{"formula": "cubic CsPbF3", "xc": "PBE", "average volume per atom [Å³ per atom]": 23.5, "measured": "volume 22.12 Å³/atom (diffraction)"}
{"formula": "Ge2SeTe", "sg": "Cm, No. 8", "case": "+2% (010) biaxial strain", "xc": "GW (G0W0 from PBE)", "calculated lowest direct bandgap [eV]": 0.911}